Calculated properties

With r2SCAN+rVV10, we obtain for Rh(111) on AlF3(10−10) (rhombohedral trifluoride structure) an interface distance d_int of 2.58 angstrom. Calculations on the Sb/amorphous ZrO2 interface with r²SCAN (remark: a learned potential made the glass; this method failed a lab check: effective work function on HfO₂) yield an eWF of 4.57 eV. With r²SCAN, we obtain for Zr6NiGa2 [P-62m] (remark: the magnetic order is undecided) a maximum on-site magnetic moment of 0.05 μB, a μ0M of 0.05 T, an absolute spin polarisation at the Fermi level of 19 % and a magnetic energy difference ΔE = E_other − EFM (lowest-energy other order) of 0.0 meV per magnetic atom. With r2SCAN+rVV10, we obtain for Pnnm PtGe2(110) on Pa-3 PtAs2(110) (remark: this method failed a lab check: work of separation) an ideal work of separation of 2.10 J m⁻². Calculations on YOF(0001) on a CaF2(111) substrate with r2SCAN+rVV10 with HSE06 band edges yield a valence band offset (film relative to the substrate) of 2.80 eV and a conduction band offset (film relative to the substrate) of -0.0318 eV. With r2SCAN+rVV10, we obtain for MgO(100) on top of BiOF(001) an ideal work of separation of 0.611 J m⁻², a shortest interfacial contact distance of 2.11 angstrom and an interface dipole barrier of -0.0277 eV. With HSE06 with r2SCAN's spin-orbit shift, we obtain for Mo0.5W0.5Se2 on WSeTe a calculated Eg(bottom layer) of 1.49 eV and a calculated Eg(top layer) of 1.76 eV. Calculations on Al0.25Ga0.75N/Al0.375Ga0.625N on ZnO(10−10) with HSE06 + spin-orbit coupling yield a conduction band offset (second layer relative to the first layer) of 0.123 eV, a calculated Eg(first layer) of 3.43 eV and a calculated Eg(second layer) of 3.63 eV. Calculations on I4/mmm Ba2PbO4(001) on Fm-3m SnF3(100) with r2SCAN+rVV10 yield an ideal work of separation of 1.63 J m⁻², a shortest interfacial contact distance of 1.99 angstrom and an interface dipole barrier of -3.30 eV. With r2SCAN+rVV10 with HSE06 band edges, we obtain for P42/nmc HfO2(001) on R-3 MgTiO3(0001), fit 4 a valence band offset (film relative to the substrate) of -0.388 eV and a conduction band offset (film relative to the substrate) of 0.650 eV. When La2Zr2O7 (Fd-3m) is measured, the shear modulus is 94.2 GPa (pyrochlore, ceramic, 298 K, fully dense value, ultrasonic pulse-echo) and the Young's modulus is 236.2 GPa (polycrystal, 95.5% dense, pulse-echo). Calculations on La2Zr2O7 [Fd-3m] with r²SCAN yield a shear modulus of elasticity of 89 GPa and a Young's modulus E of 228 GPa. Calculations on TeO2(101) on a RbNdSe2(10-14) substrate with r2SCAN+rVV10 with HSE06 band edges (remark: 4f levels left out) yield a valence band offset (film relative to the substrate) of -1.85 eV and a conduction band offset (film relative to the substrate) of -0.236 eV. With r2SCAN+rVV10 with HSE06 band edges, we obtain for MgBe2N2(10-11) on an AlF3(10-14) substrate a valence band offset (film relative to the substrate) of 5.69 eV and a conduction band offset (film relative to the substrate) of 0.369 eV. Calculations on rock salt-structured BaO(001) with a Sn(100) overlayer with r2SCAN+rVV10 yield an interface distance d_int of 2.82 angstrom. With r2SCAN+rVV10, we obtain for I4/mmm Y2BiO2(001) on P-4m2 InGaP2(100) [zincblende (110)], fit 2 a shortest interfacial contact distance of 2.76 angstrom and an interface dipole barrier of -1.05 eV. With r2SCAN+rVV10 with HSE06 band edges, we obtain for PbTi3O7(100) on a PrN(100) substrate (remark: 4f levels left out) a valence band offset (film relative to the substrate) of -2.08 eV and a conduction band offset (film relative to the substrate) of 0.783 eV. With r2SCAN+rVV10, we obtain for bilayer YCl3 a W_sep of 0.140 J m⁻², an in-plane interlayer spring constant per unit area (k∥) of 8.58 GPa/nm and an interlayer gap measured between outermost atom centers of 2.96 angstrom. With DD-RSH-CAM, we obtain for B-type Sc2O3 a calculated excess of the smallest direct bandgap over the fundamental bandgap at the DD-RSH-CAM level of 0.29 eV. Calculations on a Na(110) contact on NiF2(110) with r2SCAN+rVV10 with HSE06 band edges (remark: this method failed a lab check: a barrier's change between two metals on one substrate) yield a ΦBn of 2.15 eV and a ΦBp of 3.84 eV. Calculations on GeSe(100) on a 6H SiC(10-10) substrate with r2SCAN+rVV10 with HSE06 band edges yield a valence band offset (film relative to the substrate) of 0.816 eV and a conduction band offset (film relative to the substrate) of -0.766 eV. With r2SCAN+rVV10, we obtain for LaSn3(100) on top of Ba4As2O(001) a shortest interfacial contact distance of 2.77 angstrom and an interface dipole barrier of 1.36 eV. With r2SCAN+rVV10, we obtain for tetragonal YSi2(001) on top of RbLuO2(0001) (remark: this method failed a lab check: work of separation) an ideal work of separation of 0.399 J m⁻². With r2SCAN+rVV10, we obtain for TiRu(110) on top of Ca2Nb2O7(110) a shortest interfacial contact distance of 1.79 angstrom and an interface dipole barrier of 1.08 eV. Calculations on Al(111) on top of rhombohedral Al2O3(11-23), lattice match 2 with r2SCAN+rVV10 yield a shortest interfacial contact distance of 1.89 angstrom and an interface dipole barrier of 1.48 eV.